{"formula": "In4GaAl2N7", "sg": "Cm", "case": "neutral Ga-on-In antisite (site 3 of 4), 28-atom cell", "xc": "DD-RSH-CAM", "calculated maximum gap around the Fermi energy [eV]": 2.022, "calculated energy of the lowest unoccupied state relative to the highest occupied state [eV]": 2.022}
{"formula": "monoclinic In2Ge2O7", "case": "Rh_Ge, 1 of 8 replaced", "xc": "PBEsol", "calculated energy of the lowest unoccupied state relative to the highest occupied state [eV]": 0.272}
{"formula": "NpRh2Ge2", "sg": "I4/mmm", "case": "(100) surface, 6.1 Å film", "xc": "LDA", "magnetization M [μB/atom]": 0.84}
{"formula": "BaAgZn2", "sg": "R-3m", "case": "(11-20) surface, 4.5 Å slab", "xc": "PBEsol", "DOS near E_F (about ±0.2 eV) [states/eV per atom]": 0.762}
{"formula": "LaPt2Ge", "sg": "Pnma", "xc": "r2SCAN+SOC", "remark": "doubtful: it includes the strain energy of another functional's geometry", "enthalpy of formation [eV/atom]": -1.02}
{"formula": "Ti5Mo", "sg": "P-1", "case": "(001) surface, 19.8 Å slab", "xc": "LDA", "DOS near E_F (about ±0.2 eV) [states/eV per atom]": 1.483}
{"formula": "CoPdAu2Sn4", "sg": "C2/m", "case": "(010) surface, 10.3 Å slab", "xc": "BLYP", "calculated band gap E_g [eV]": 0.00}
{"formula": "LiNbO3-type ZnSnO3", "sg": "R3c", "case": "Cu_Sn, 1 of 8 replaced", "xc": "HSE06", "calculated energy of the lowest unoccupied state relative to the highest occupied state [eV]": 0.000, "net magnetic moment of the simulation cell (spin only) [Bohr magnetons]": 1, "max. atomic spin moment m_s [Bohr magnetons]": 1.084}
{"formula": "Zr3TiS8", "case": "Vac_Zr^× in a sheet, supercell of 36 atoms", "xc": "MS0", "VBM depth below vacuum [eV]": 6.73}
{"formula": "MoMn2Al", "sg": "Fm-3m", "case": "Vac_Mo^×, 32-atom supercell, elemental reference states", "xc": "r²SCAN", "remark": "doubtful", "E_f [eV]": 1.46}
{"formula": "LuVO3", "sg": "Pnma", "case": "(001) surface, 5.1 Å slab", "xc": "HSE06", "E_vac − E_CBM [eV]": 2.59}
{"formula": "SnGeO4", "sg": "C2/m", "case": "(001) surface, 14.8 Å slab", "xc": "HSE12", "E_vac − E_CBM [eV]": 5.23}
{"formula": "Nb5Se4", "sg": "I4/m", "case": "Zr_Nb (12-fold site), 1 of 15 replaced", "xc": "r²SCAN", "DOS near E_F (about ±0.4 eV) [states/eV per atom]": 0.527}
{"formula": "TaMo6", "sg": "I4/mmm", "case": "(100) surface, 4.7 Å slab", "xc": "PBEsol", "calculated band gap E_g [eV]": 0.00}
{"formula": "V2MoNi", "sg": "P4/mmm", "xc": "r2SCAN+rVV10", "DOS near E_F (about ±0.4 eV) [states/eV per atom]": 1.158}
{"formula": "Ti2Ni2Sn", "sg": "P4_2/mnm", "case": "(100) surface, 6.7 Å slab", "xc": "PBEsol", "γ_surf [J m⁻²]": 2.11}
{"formula": "Ni4CuAuAl10", "sg": "C2", "xc": "PET-OMat-S (machine-learned potential)", "enthalpy of formation [eV/atom]": -0.31}
{"formula": "PdTl2Cl6", "sg": "Fm-3m", "xc": "PBEsol", "atomic volume [Å³/atom]": 25.0}
{"formula": "GeSc2Te4", "sg": "I-4m2", "xc": "r²SCAN", "calculated minimum direct energy gap [eV]": 0.513}
{"formula": "SrAuCuSi2", "sg": "I-4m2", "case": "(100) surface, 8.5 Å slab", "xc": "r2SCAN+SOC", "DOS near E_F (about ±0.2 eV) [states/eV per atom]": 0.361}
{"formula": "Ba2AuZn3", "sg": "Fmmm", "case": "Vac_Au^×, 36-atom supercell, elemental reference states", "xc": "SevenNet-0 (machine-learned potential)", "E_f [eV]": 1.63}
{"formula": "Bi2CuO4", "sg": "I4/mmm", "case": "(100) surface, 9.8 Å slab", "xc": "r2SCAN+SOC", "workfunction [eV]": 4.76, "lab value": "Bi2CuO4 (P4/ncc): work function 5.79 eV (film, UPS secondary-electron cutoff)"}
{"formula": "Ba2SrReO6", "sg": "C2/m", "case": "(010) surface, 8.9 Å slab", "xc": "r²SCAN", "γ_surf [J m⁻²]": 0.98}
{"formula": "LaRu2SiAs", "sg": "I4mm", "case": "neutral As vacancy, 25-atom cell", "xc": "r²SCAN", "DOS near E_F (about ±0.4 eV) [states/eV per atom]": 0.561}